Calculated properties

- rutile GeO2(100) surface, 4.5 Å slab: DFT-HSE06 CBM depth below vacuum 5.79 eV
- GeSiP2 in Cm, No. 8, isolated sheet, 2-layer slab: PBE0@PBE CBM depth below vacuum 3.41 eV
- W2S3Se in Pm, sheet, 1 layer: PBE+D3(BJ) (remark: doubtful) CBM depth below vacuum 3.87 eV
- anatase HfO2(001) surface, 7.8 Å slab: DFT-PBE CBM depth below vacuum 2.15 eV; vs expt.: HfO2 (phase not stated): electron affinity = 2.5 eV
- beta-InSe in P63/mmc, No. 194, isolated sheet, 3-layer slab: r²SCAN+D3(BJ) CBM depth below vacuum 4.60 eV; vs expt.: InSe (layered, R3m): electron affinity = 4.45 eV (few layers)
- HfSn2S5Se, sheet: DFT-r2SCAN CBM depth below vacuum 5.48 eV
- Li2ClBr(110) surface in P4/mmm, No. 123, 5.3 Å slab: DFT-PBE CBM depth below vacuum 1.67 eV
- WSSe in P-3m1, sheet, 4 layers: DFT (LDA) CBM depth below vacuum 3.86 eV
- Ga6TeSe5, isolated sheet: revPBE (remark: doubtful) CBM depth below vacuum 3.62 eV
- Al2InGa3Sb6(10-10) surface in P31m, No. 157, 13.1 Å slab: DFT-PBEsol CBM depth below vacuum 4.03 eV
- BaNCSCl in P21/m, (010) surface, 6.9 Å film: HSE06@PBE CBM depth below vacuum 1.13 eV
- Al2AsP(010) surface in Pmc21, No. 26, 13.6 Å slab: HSE06@PBE CBM depth below vacuum 3.72 eV
- In5GaSe6, isolated sheet: DFT-PBEsol (remark: doubtful) CBM depth below vacuum 4.34 eV
- ZnGeN2(010) surface in P21/c, No. 14, 6.4 Å slab: DFT-r2SCAN CBM depth below vacuum 4.21 eV
- PbSnS2(11-20) surface in R-3m, No. 166, 8.4 Å slab: HSEsol CBM depth below vacuum 3.34 eV
- Hg3S2Se(100) surface in I-4m2, No. 119, 8.4 Å slab: DFT-PBE CBM depth below vacuum 4.69 eV
- CaZnO2(11-20) surface in R-3m, No. 166, 6.4 Å slab: BLYP+D3 CBM depth below vacuum 1.79 eV
- Ga3PAsSb(11-20) surface in P3m1, No. 156, 6.1 Å slab: DFT-PBEsol CBM depth below vacuum 4.85 eV
- CdS, (11-20) surface slab, thickness t ≈ 8 Å: DFT (LDA) CBM depth below vacuum 4.67 eV
- B3BiAsSb(11-20) surface in P3m1, No. 156, 7.3 Å slab: LAK CBM depth below vacuum 4.24 eV
- MgPbSSe in R3m, (11-20) surface, 6.1 Å film: DFT-PBE CBM depth below vacuum 3.76 eV
- LuVAs2Cl2 in Pm, No. 6, isolated sheet, 2-layer slab: r²SCAN+rVV10 (remark: doubtful) CBM depth below vacuum 5.36 eV
- AgSnTeSe in R3m, (11-20) surface, 8.4 Å film: DFT-PBE CBM depth below vacuum 4.75 eV
- monoclinic Ga2O3(001) surface, 11.3 Å slab: DFT-PBEsol CBM depth below vacuum 5.68 eV; vs expt.: Ga2O3 (C2/m): electron affinity = 4 eV
- 1T-PtSe2, isolated sheet, 2-layer slab: DFT (LDA) CBM depth below vacuum 4.89 eV
- AgCl in P63mc, (10-10) surface, 10.9 Å film: DFT-PBE CBM depth below vacuum 4.82 eV; vs expt.: AgCl (Fm-3m): electron affinity = 3 eV
- CsGaS2-mC16(001) surface, 13.8 Å slab: DFT-HSE06 CBM depth below vacuum 2.25 eV
- TaSeSI2, isolated sheet: DFT-PBEsol CBM depth below vacuum 3.63 eV
- Sr2TiSnO6(100) surface in I4/m, No. 87, 11.2 Å slab: SCAN CBM depth below vacuum 3.48 eV
- InGaAlAs3(11-20) surface in P3m1, No. 156, 6.2 Å slab: HSE06@PBE CBM depth below vacuum 4.58 eV
- CaCdAsBr(11-20) surface in P-6m2, No. 187, 4.8 Å slab: PBE+D3(BJ) CBM depth below vacuum 2.81 eV
- hexagonal ZnTe(10-10) surface in P63mc, No. 186, 11.1 Å slab: PBE+D3(BJ) CBM depth below vacuum 3.40 eV; vs expt.: ZnTe (F-43m): electron affinity = 3.5 eV (300 K)